DFT results

Q: What does r2SCAN+rVV10 give for a Na interstitial defect in Zn5Te4Se (P3m1) (remark: may include the filling of a band)?
A: The binding energy of one added Na atom is -0.42 eV and the voltage for one added Na atom is -0.42 V.

Task: estimate the hybrid DFT (HSE06) result for Rb2Pd3PtO6 (R-3m).
Answer: calculated band gap 2.70 eV

Task: estimate the DFT (r2SCAN) result for a (111)-oriented surface of La8Bi3Sb3 (C2).
Answer: adsorption energy of H by r2SCAN -0.93 eV, adsorption energy of S by r2SCAN -4.03 eV and adsorption energy of H less that of S by r2SCAN 3.10 eV

Q: What does r2SCAN+rVV10 give for Zn2GeTe4 (I-4)?
A: The volume is 29.6 Å³/atom.

Q: What does DFT (r2SCAN) give for Ag2GaAlO4 (P2/m)?
A: The net moment is 0.00 μB/atom.

Q: What does DFT (r2SCAN) give for NbCu3 (Pmmn)?
A: The volume is 13.1 Å³/atom.

Q: What does r2SCAN+rVV10 give for Fe2VSe3 (P21/m)?
A: The largest atomic moment is 3.05 μB and the magnetisation is 0.00 T.

Q: What does DFT (LDA) give for a (112)-oriented surface of Ni6InSi (P4/mmm) (spin polarization neglected)?
A: The work function is 5.06 eV.

Q: What does DFT (r2SCAN) give for ThB2O5 (C2/c)?
A: The elongation of the equilibrium shape is 1.1, the flatness of the equilibrium shape is 1.25, the share of the equilibrium shape on its main form of face is 32 %, the mean surface energy of the equilibrium shape is 0.74 J/m², the formation energy of a 5 nm particle is -3.095 eV per atom and the sphericity of the equilibrium shape is 0.85.

Task: estimate the DFT (r2SCAN) result for ZrOsAs (Pnma).
Answer: volume 16.6 Å³/atom

Task: estimate the hybrid DFT (HSE06) result for MgHg7Cd24Se32 (P-43m).
Answer: calculated band gap 1.17 eV

Task: estimate the HSE06+D3 result for Ga2TeSe2 (I4_1md).
Answer: volume 27.1 Å³/atom
In experiments on Ga2TeSe2 (I41md), the volume is 28.26 Å³/atom (diffraction).